{"formula": "Rb2Ca2AsSb", "sg": "P4mm", "case": "+1.5% biaxial strain in the (001) plane", "xc": "MACE-MPA-0 (machine-learned potential)", "volume [Å³/atom]": 38}
{"formula": "Mo4SSeTe6", "sg": "Pm", "xc": "MACE-MPA-0+D3(BJ) (machine-learned potential)", "volume [Å³/atom]": 23}
{"formula": "InGa2Al2As5", "sg": "R3m", "xc": "r2SCAN", "volume [Å³/atom]": 24}
{"formula": "orthorhombic distrontium silicide", "sg": "Pnma", "case": "-1.5% (010) biaxial strain", "xc": "PET-MAD-S 1.6 (machine-learned potential)", "volume [Å³/atom]": 33, "experiment": "unstrained Sr2Si (Pnma): volume 33.35 Å³/atom (diffraction)"}
{"formula": "Li3Na", "sg": "Fm-3m", "xc": "LDA", "volume [Å³/atom]": 22}
{"formula": "CeCu3GaAl", "sg": "P2/m", "xc": "LDA", "volume [Å³/atom]": 15}
{"formula": "titanium aluminum carbide 312 MAX phase", "xc": "optB88-vdW", "volume [Å³/atom]": 13}
{"formula": "Au2In", "sg": "P63/mmc", "xc": "SevenNet-0 (machine-learned potential)", "volume [Å³/atom]": 20}
{"formula": "In2HfZrSi2", "sg": "P-3m1", "case": "at 8 GPa", "xc": "PET-OMAD-S (machine-learned potential)", "volume [Å³/atom]": 18}
{"formula": "Be2YN2Cl", "sg": "P-6m2", "xc": "PBE", "volume [Å³/atom]": 12}
{"formula": "TiNbP2", "sg": "P-6m2", "case": "at 6 GPa", "xc": "PBE", "volume [Å³/atom]": 18}
{"formula": "WMo6C7", "sg": "P-6m2", "case": "+0.8% (11-20) biaxial strain", "xc": "r2SCAN", "volume [Å³/atom]": 11}
{"formula": "rutile TiO2", "sg": "P42/mnm", "case": "+2% uniaxial strain along [001]", "xc": "PBE", "volume [Å³/atom]": 11, "experiment": "unstrained TiO2 (P42/mnm): volume 10.41 Å³/atom (diffraction)"}
{"formula": "ScNbPS2", "sg": "R3m", "xc": "PBE+D3(BJ)", "volume [Å³/atom]": 19}
{"formula": "SnSi3", "sg": "R3m", "case": "-1.5% uniaxial strain along [0001]", "xc": "CHGNet 0.3.0 (machine-learned potential)", "volume [Å³/atom]": 24}
{"formula": "TaNb3C2N2", "sg": "I4/mmm", "xc": "PBEsol", "volume [Å³/atom]": 11}
{"formula": "SiGeN2O", "sg": "Cc", "case": "under uniaxial strain of +1% in the [100] direction", "xc": "PET-MAD-S 1.6+D3(BJ) (machine-learned potential)", "volume [Å³/atom]": 13}
{"formula": "ZrNb5N6", "sg": "R32", "case": "+1.5% (10-10) biaxial strain", "xc": "PBEsol", "volume [Å³/atom]": 11}
{"formula": "SnSi2", "sg": "C2/m", "case": "under uniaxial strain of -1% in the [001] direction", "xc": "PBE", "volume [Å³/atom]": 25}
{"formula": "CoNi3Si4", "sg": "R3", "case": "under uniaxial strain of +2% in the [0001] direction", "xc": "PET-MAD-S 1.6 (machine-learned potential)", "volume [Å³/atom]": 11}
{"formula": "CSi3", "sg": "P21/m", "xc": "PBE", "volume [Å³/atom]": 15}
{"formula": "TaRuCoTi", "sg": "P4mm", "xc": "PET-OMat-S (machine-learned potential)", "volume [Å³/atom]": 15}
{"formula": "Sn3C2Ge", "sg": "P3m1", "case": "at 8 GPa", "xc": "PBE", "volume [Å³/atom]": 19}
{"formula": "Al2Ga2P3As", "sg": "Pm", "case": "under uniaxial strain of +0.8% in the [100] direction", "xc": "GFN1-xTB (tight binding)", "volume [Å³/atom]": 22}
{"formula": "HfSnO4", "sg": "Cmmm", "case": "+2% (001) biaxial strain", "xc": "PET-OMat-S (machine-learned potential)", "volume [Å³/atom]": 13}
{"formula": "Al", "sg": "Fm-3m", "case": "at 16 GPa", "xc": "PET-MAD-S 1.6 (machine-learned potential)", "volume [Å³/atom]": 14, "experiment": "Al (Fm-3m) at ambient pressure: volume 16.41 Å³/atom (diffraction)"}
{"formula": "Li2CdSiO4", "sg": "C2/m", "xc": "PBE", "volume [Å³/atom]": 10, "experiment": "Li2CdSiO4 (Pnma): volume 11.11 Å³/atom (diffraction)"}
{"formula": "BaPbN2C2S2Cl2", "sg": "Pm", "case": "under uniaxial strain of -1.6% in the [010] direction", "xc": "PBEsol", "volume [Å³/atom]": 21}
{"formula": "V2NbMoO8", "sg": "Cmmm", "case": "under uniaxial strain of +1.6% in the [001] direction", "xc": "PBEsol", "volume [Å³/atom]": 11}
{"formula": "Sn2GeSi", "sg": "R3m", "case": "+1.2% (0001) biaxial strain", "xc": "GFN1-xTB (tight binding)", "volume [Å³/atom]": 28}
{"formula": "PtS", "sg": "P42/mmc", "case": "-2% biaxial strain in the (001) plane", "xc": "SevenNet-0 (machine-learned potential)", "volume [Å³/atom]": 19, "experiment": "unstrained PtS (P42/mmc): volume 18.36 Å³/atom (diffraction)"}
{"formula": "cubic cuprous selenide", "xc": "AM05", "volume [Å³/atom]": 16, "experiment": "Cu2Se (F-43m): volume 16.60 Å³/atom (diffraction)"}